DFT results

Calculations on Al3Au (space group I4/mmm) with rSCAN yield a DOS near EF (about ±0.4 eV) of 0.324 states/eV per atom.
With revTPSS, we obtain for Ta2MoCo (space group Fm-3m) a DOS near EF (about ±0.4 eV) of 0.625 states/eV per atom, a spin polarisation in the vicinity of the Fermi level of 40.15 % and a highest spin moment of any atom of 1.087 Bohr magnetons.
With DFT (PBE), we obtain for Mn2NiCuBiSb (space group Pmm2, no. 25) (1/1 SL) a DOS near EF (about ±0.4 eV) of 0.351 states/eV per atom, a spin polarisation in the vicinity of the Fermi level of 1.21 % and a highest spin moment of any atom of 3.810 Bohr magnetons.
With PW91, we obtain for ordered Ta0.5Nb0.5C (space group P-6m2, no. 187) a DOS near EF (about ±0.4 eV) of 0.417 states/eV per atom.
With DFT (PBE), we obtain for Ni4PtGeSi2 (space group Pmm2, no. 25) (2/2 SL) (remark: doubtful: the average over energy may be far from the value at the Fermi level itself, and can even change the other way) a DOS near EF (about ±0.4 eV) of 0.556 states/eV per atom.
Calculations on Ag3Au3InSn (space group P-6m2) (3 + 3 superlattice) with DFT (PBEsol) (remark: doubtful: the average over energy may be far from the value at the Fermi level itself, and can even change the other way) yield a DOS near EF (about ±0.4 eV) of 0.295 states/eV per atom.
With AM05, we obtain for HfSnH4 (space group R-3m, no. 166) a DOS near EF (about ±0.4 eV) of 0.241 states/eV per atom.
Calculations on ordered SnSSe0.5Te0.5 (space group P3m1, no. 156) with PBE+D3(BJ) yield a DOS near EF (about ±0.4 eV) of 0.260 states/eV per atom.
With SCAN, we obtain for body-centered cubic molybdenum a DOS near EF (about ±0.4 eV) of 0.580 states/eV per atom, a free-carrier plasma energy averaged over all directions of 8.777 eV and a ρ × λ (directional average) of 6.202 10⁻¹⁶ Ω m². Measurements on it find a plasma energy of 7.5 eV. Measurements on Mo (Im-3m) find a product of resistivity and mean free path of 7.7 10⁻¹⁶ Ω m² (film, 295 K, by Fuchs' model, Fuchs-Sondheimer fit of resistivity against thickness).
With r²SCAN+D3(BJ), we obtain for dicalcium nitride (space group R-3m, no. 166) a DOS near EF (about ±0.4 eV) of 0.273 states/eV per atom.
Calculations on Si3CSn2 (space group Cm) with DFT (PBEsol) yield a DOS near EF (about ±0.4 eV) of 0.388 states/eV per atom.
Calculations on TiCoPtCu (space group Pmmm, no. 47) with optB86b-vdW yield a DOS near EF (about ±0.4 eV) of 0.351 states/eV per atom.
Calculations on TiVCo4Sn2 (space group P4/mmm, no. 123) (1/1 SL) with rSCAN (remark: doubtful) yield a DOS near EF (about ±0.4 eV) of 0.339 states/eV per atom and a spin polarisation in the vicinity of the Fermi level of 96.28 %.
With DFT (PBE), we obtain for TaV (space group Cmme, no. 67) (2/2 SL) a DOS near EF (about ±0.4 eV) of 1.365 states/eV per atom, a free-carrier plasma energy averaged over all directions of 6.398 eV and a ρ × λ (directional average) of 5.401 10⁻¹⁶ Ω m².
With AM05, we obtain for WGeSi (space group I4mm, no. 107) a DOS near EF (about ±0.4 eV) of 0.213 states/eV per atom.
With DFT-LDA, we obtain for zirconium carbosulfide MAX phase a DOS near EF (about ±0.4 eV) of 0.243 states/eV per atom.
With DFT-LDA, we obtain for Mn3Fe3Sn2 (space group P-6m2, no. 187) a DOS near EF (about ±0.4 eV) of 0.982 states/eV per atom, a spin polarisation in the vicinity of the Fermi level of 14.49 % and a highest spin moment of any atom of 1.879 Bohr magnetons.
Calculations on CoNiAsP (space group P-3m1, no. 164) (4/4 SL) with r2SCAN meta-GGA yield a DOS near EF (about ±0.4 eV) of 0.541 states/eV per atom.
Calculations on Ta2ZrNbSi3Ge (space group Pm, no. 6) (2/2 SL) with DFT-LDA yield a DOS near EF (about ±0.4 eV) of 0.510 states/eV per atom.
Calculations on ZrTi (space group P-3m1) (2 + 2 superlattice) with DFT (PBEsol) yield a DOS near EF (about ±0.4 eV) of 1.197 states/eV per atom, a free-carrier plasma energy averaged over all directions of 3.314 eV, a ħω_p,ab of 3.555 eV, a c-axis unscreened plasma energy of 2.771 eV, a ρ × λ (directional average) of 15.95 10⁻¹⁶ Ω m² and an in-plane ρλ product of 14.32 10⁻¹⁶ Ω m².
With r2SCAN meta-GGA, we obtain for CuIr (space group P4/mmm, no. 123) (1/1 SL) a DOS near EF (about ±0.4 eV) of 1.346 states/eV per atom.
With r²SCAN+rVV10, we obtain for fcc gold (remark: doubtful) a DOS near EF (about ±0.4 eV) of 0.269 states/eV per atom.
Calculations on HfTiN2 (space group C2/m) with DFT (PBE) yield a DOS near EF (about ±0.4 eV) of 0.399 states/eV per atom.
Calculations on LiMgBi (space group P4/nmm, no. 129) with r²SCAN+rVV10 yield a DOS near EF (about ±0.4 eV) of 0.155 states/eV per atom.